PBE predicts that MnGaGe (P4/nmm, tetragonal) has a lattice constant a of 3.944 Å and a lattice constant c of 5.875 Å. In the lab, it shows a = 3.966, c = 5.885 Å.

HSE06@PBE predicts that a (11-20) slab of Cd2PI (P3m1, trigonal) (8.7 Å film) has a theoretical smallest direct gap of 2.064 eV.

PBEsol gives a two-dimensional (2D) nanosheet of MoSTe a lattice constant a of 3.310 Å and a height between the outermost atoms of 3.366 Å.

PET-OMat-S (machine-learned potential) predicts that cubic AlAs has a volume of 23.6 Å³/atom. In experiments on it, the volume is 22.67 Å³/atom (diffraction).

PBEsol predicts that Ca4Bi2O (I4/mmm, tetragonal) has an energy of formation of -1.57 eV/atom.

vdW-DF-cx gives a neutral vacancy on the La sublattice (V_La) in ThCr2Si2-type LaCo2P2 (25-atom cell) a density of states within about 0.4 eV of the Fermi level of 0.796 states/eV per atom, a spin polarisation near the Fermi level of 10.09 %, a net spin moment of the cell of 2.925 μB and a largest spin moment on one atom of 0.286 μB.

optB88-vdW gives Ba2PbHfO6 (Fm-3m) a theoretical band gap of 1.70 eV.

r2SCAN gives FePtPd2Ni2 (C2) a density of states within about 0.2 eV of the Fermi level of 0.756 states/eV per atom, a spin polarisation near the Fermi level of -63.14 % and a largest spin moment on one atom of 3.337 μB.

HSE06 predicts that a neutral vacancy on the N sublattice (V_N) (site 4 of 8) in SnGe3Si2N8 (Pm, monoclinic) (28-atom cell) has a theoretical gap between filled and empty levels of 0.000 eV.

PBEsol predicts that a (0001)-cut slab of Sb (about 15 Å thick, with Bi for the outermost Sb) has a mean distance to the nearest neighbour of 2.945 Å, a height between the outermost atoms of 12.79 Å and a distance from a replaced site to the nearest atom of the rest of the film of 2.970 Å.

PBE+D3(BJ) predicts that a two-dimensional (2D) nanosheet of HfZrS4 (C2/m, monoclinic) (1 layer) has a hole mass (harmonic mean over directions) of 0.255 m_e.

LDA predicts that the (010) surface of Co9Cu (Amm2) (18.8 Å film) has a density of states within about 0.2 eV of the Fermi level of 0.930 states/eV per atom, a spin polarisation near the Fermi level of -66.87 % and a largest spin moment on one atom of 1.843 μB.

PBEsol gives a (11-20) slab of ScAlN2 (R-3m, rhombohedral) (9.1 Å film) an ionization energy of 3.80 eV.

r2SCAN predicts that a (11-20) slab of InGaZnO4 (R3m, rhombohedral) (4.9 Å film) has a theoretical smallest direct gap of 1.607 eV. In experiments on bulk InGaZnO4 (R-3m), the band gap is 3.27 eV (powder, optical gap).

r2SCAN gives Zr substituting for Y in YB6 (Pm-3m) (1 in 4) a lattice constant a of 4.092 Å, a mean distance from the doped site to its 24 nearest neighbours of 3.064 Å and a change in volume per atom of 0.121 %.

PET-OMat-S (machine-learned potential) gives a (11-20) slab of Ti3HfCN3 (R3m, rhombohedral) (7.7 Å film) a surface energy of 2.70 J/m2.

PBE gives a (10-10) slab of Al2InN3 (P-3m1, trigonal) (13.1 Å film) a surface energy of 2.67 J/m2.

PBE+D3(BJ) gives a two-dimensional (2D) nanosheet of WMoS2Se2 (Cm, monoclinic) (2 layers) a cleavage energy of 0.55 J/m2.

PBE predicts that the (010) surface of HfZrO4 (P21/m) (3.6 Å film) has an electron affinity of 2.39 eV.

HSE06 gives a (010) slab of NbVO5 (Cm, monoclinic) (9.3 Å film) a theoretical band gap of 3.06 eV.

vdW-DF predicts that the (010) surface of Lu2Sc3N5 (Immm) (9.2 Å film) has an electron affinity of 3.06 eV.

HSE06 gives a two-dimensional (2D) nanosheet of SnPtS2Se2 (Pm, monoclinic) (2 layers) (remark: doubtful) an electron affinity of 5.03 eV.

PBE predicts that C15 ZrV2 (Fd-3m) has a density of states within about 0.4 eV of the Fermi level of 1.733 states/eV per atom.

PBE gives a (11-20) slab of LiNbO3-type MgSiO3 (9.8 Å film) an electron affinity of 3.06 eV.

r2SCAN predicts that a (100) slab of TiTa2W3 (P2/m, monoclinic) (5.6 Å film) has a density of states within about 0.2 eV of the Fermi level of 1.169 states/eV per atom.

PBE gives a neutral vacancy on the Mg sublattice (V_Mg) (next to 2 Au and 10 Mg) in Mg5Au (R32, rhombohedral) (24-atom cell, Mg-rich) a defect formation energy of 0.69 eV.

PBEsol predicts that InSb-I has a bulk modulus of 43 GPa. As measured, it has a bulk modulus of 46.5 GPa (300 K, from single-crystal elastic constants).

MACE-MPA-0 (machine-learned potential) predicts that Cu2MnSn (Cmcm, orthorhombic) has a shear modulus (Hill average) of 36.90 GPa, a Young's modulus (Hill average) of 97.56 GPa, a Poisson's ratio (Hill average) of 0.322, a longitudinal speed of sound in a polycrystal of 4.125 km/s, a transverse speed of sound in a polycrystal of 2.113 km/s and an elastic Debye temperature of 285.1 K.

PBEsol predicts that Mg4Si3GeN8 (P1, triclinic) has a volume of 10.9 Å³/atom.

r2SCAN predicts that a (110) slab of InSn (P4/mmm, tetragonal) (7.0 Å film) has a density of states within about 0.2 eV of the Fermi level of 0.435 states/eV per atom.

PBE gives a neutral vacancy on the N sublattice (V_N) in NaNCO (R3m, rhombohedral) (32-atom cell) a mean outward shift of the defect site's first shell of neighbours of -0.400 Å and a largest shift of a host atom of 0.401 Å.

AM05 gives a neutral vacancy on the Al sublattice (V_Al) in NiCuAl (Imm2, orthorhombic) (27-atom cell) a density of states within about 0.4 eV of the Fermi level of 0.447 states/eV per atom.